We ran r2SCAN on BaSc$_{2}$SnO$_{6}$ [R32, No. 155] (at 4 GPa) and found that its calculated band gap is 1.68 eV.
We ran r2SCAN on Zn$_{2}$Hg$_{3}$SeTe$_{4}$ [Imm2, No. 44] (remark: doubtful) and found that its calculated band gap is 0.15 eV.
When rocksalt scandium monoselenide is calculated with LDA+SOC, the calculated band gap is 0.00 eV.
When Pt$_{4}$GeSi [C2/m, No. 12] is calculated with LDA, the calculated band gap is 0.00 eV.
We ran GLLB-SC on a free-standing 2D crystal of arsenic triselenide (As$_{2}$Se$_{3}$) (-1.2% uniaxial strain along a shortest lattice vector) and found that its calculated band gap is 1.46 eV.
When MgZnSiO$_{4}$ [I2$_{1}$2$_{1}$2$_{1}$, No. 24] is calculated with PBEsol, the calculated band gap is 3.39 eV.
When GeTiO$_{3}$ [Amm2, No. 38] is calculated with WC, the calculated band gap is 1.98 eV.
We ran PBE0@PBE on ZrGeSi$_{2}$O$_{8}$ [P3, No. 143] and found that its calculated band gap is 7.25 eV.
We ran HSE06@PBE on 1T-hafnium diselenide and found that its calculated band gap is 1.01 eV. When it is measured, the band gap is 1.1 eV.
When Y$_{2}$InGaO$_{6}$ [P$\bar{6}$m2, No. 187] is calculated with r2SCAN, the calculated band gap is 2.87 eV.
When Ba$_{2}$RuNbO$_{6}$ [P4/mmm, No. 123] (at 1.5 GPa) is calculated with SCAN, the calculated band gap is 0.00 eV.
When zincospiroffite (Zn$_{2}$Te$_{3}$O$_{8}$) is calculated with HSE06@PBE, the calculated band gap is 4.83 eV. Experimentally, it has a band gap of 3.75 eV (single crystal, optical absorption).
We ran HSE06 on 1T-hafnium disulfide (remark: doubtful: differences from other cells or methods may come from unequal k-meshes, smearings or other settings) and found that its calculated band gap is 1.78 eV. Experiment gives it a band gap of 2.06 eV (an indirect gap, at 20 K, by optical transmittance and thermoreflectance, on a single crystal).
When Y2Sc3N5 [C2/m] (+1.5% uniaxial strain along [100]) is calculated with PBEsol, the calculated band gap is 0.00 eV.
We ran PBEsol on ZrTiN$_{2}$ [P4/mmm, No. 123] (-1.5% uniaxial strain along [001], other dimensions held) and found that its calculated band gap is 0.00 eV.
We ran HSE06@PBE on Ba$_{2}$ZrHfO$_{6}$ [P4/mmm, No. 123] (started as P4mm) and found that its calculated band gap is 5.11 eV.